When Si5C4Sn [R3m] (at 5 GPa) is calculated with GGA-PBEsol, the average volume per atom is 13.2 A^3/atom. We ran GGA-PBE on ordered Ge<sub>1.5</sub>Si<sub>1.5</sub>N<sub>4</sub> [R3, #146] (uniaxial strain ε = +0.75% along [0001]) and found that its average volume per atom is 10.7 A^3/atom. When Ag4PdNiSn2 [Pm] (+1% biaxial strain in the (001) plane) is calculated with SevenNet-0 (machine-learned potential), the average volume per atom is 17.7 A^3/atom. When Ti3PtSi4 [Pm] (-2% uniaxial strain along [001]) is calculated with GGA-PBEsol, the average volume per atom is 14.4 A^3/atom. We ran PET-OMAD-S+D3(BJ) (machine-learned potential) on Ga2AlAs2Sb [Cm] (-2.25% uniaxial strain along [001]) and found that its average volume per atom is 23.7 A^3/atom. We ran PET-OMAD-S (machine-learned potential) on ordered Zr<sub>0.5</sub>Ti<sub>0.5</sub>Si [Pmn2<sub>1</sub>, #31] and found that its average volume per atom is 15.9 A^3/atom. Experimentally, unstrained MnPt (P4/mmm) has a volume of 13.79 Å³/atom (diffraction). When platinum manganese [P4/mmm, #123] (+3% biaxial strain parallel to (001)) is calculated with PET-OMat-S (machine-learned potential) (remark: doubtful: it relaxed to a cell whose proportions differ from the given one's by over 8%), the average volume per atom is 15.3 A^3/atom. Experimentally, ZnS (R3m) has a volume of 19.85 Å³/atom (15-layer polytype, diffraction). We ran PBE+D3(BJ) on 15R-zinc sulfide [R3m, #160] and found that its average volume per atom is 19.4 A^3/atom. When PbGe7 [Pmm2] is calculated with AM05, the average volume per atom is 25.3 A^3/atom. Experimentally, H2 Ni2 Th1 (P6/mmm) has a volume of 10.25 Å³/atom (diffraction). We ran MS2 on H2 Ni2 Th1 [P6/mmm, #191] and found that its average volume per atom is 11.0 A^3/atom. When ordered In<sub>0.25</sub>Al<sub>0.75</sub>Sb<sub>0.25</sub>As<sub>0.75</sub> [R3m, #160] is calculated with GGA-PBE, the average volume per atom is 26.6 A^3/atom. We ran GGA-PBE on Ag1 Cd1 In1 Sb2 [Cmc2<sub>1</sub>, #36] (+1% biaxial strain parallel to (001)) and found that its average volume per atom is 26.6 A^3/atom. Experiment gives unstrained EuTe (Fm-3m) a volume of 35.68 Å³/atom (diffraction). We ran PET-OMat-S (machine-learned potential) on europium telluride [Fm-3m, #225] (uniaxial strain ε = -2% along [111]) and found that its average volume per atom is 34.9 A^3/atom. We ran GGA-PBEsol on ordered Sr<sub>0.5</sub>Ca<sub>0.5</sub>TiO<sub>3</sub> [P4/mmm, #123] and found that its average volume per atom is 11.6 A^3/atom. When Ge1 Si2 [P3m1, #156] is calculated with GGA-PBE, the average volume per atom is 21.4 A^3/atom. We ran PET-MAD-S 1.6 (machine-learned potential) on Al2 C5 Ta3 [C2/m, #12] and found that its average volume per atom is 10.5 A^3/atom. Experiment gives unstrained Cr1 O4 Pb1 (P21/c) a volume of 14.67 Å³/atom (diffraction). When Cr1 O4 Pb1 [Cmmm, #65] (+0.5% biaxial strain parallel to (001)) is calculated with GGA-PBEsol, the average volume per atom is 11.8 A^3/atom. When Cd1 Hg1 Mg1 Se3 [P3m1, #156] (+0.8% biaxial strain parallel to (11-20)) is calculated with MACE-MPA-0 (machine-learned potential), the average volume per atom is 29.7 A^3/atom. When LaFe2Si2 [I4/mmm] is calculated with RPBE, the average volume per atom is 16.8 A^3/atom. In the lab, SiO2 (P3221) at ambient pressure shows a volume of 13.03 Å³/atom (diffraction). When β-cristobalite silica [I-42d, #122] (pressurized to 5 GPa) is calculated with GGA-PBEsol (remark: doubtful: it relaxed to a cell whose proportions differ from the given one's by over 8%), the average volume per atom is 11.7 A^3/atom. When Ta3NbN4 [C2/c] is calculated with GGA-PBEsol, the average volume per atom is 10.5 A^3/atom. When N5 Nb3 Ru2 [R-3m, #166] is calculated with GGA-PBE, the average volume per atom is 10.4 A^3/atom. We ran PBE+D3 on lithium bismuthate [R-3, #148] and found that its average volume per atom is 12.8 A^3/atom. We ran LDA+U on As4 Ca1 Mg1 Zn4 [P2/m, #10] (-2.4% biaxial strain parallel to (001)) and found that its average volume per atom is 17.9 A^3/atom.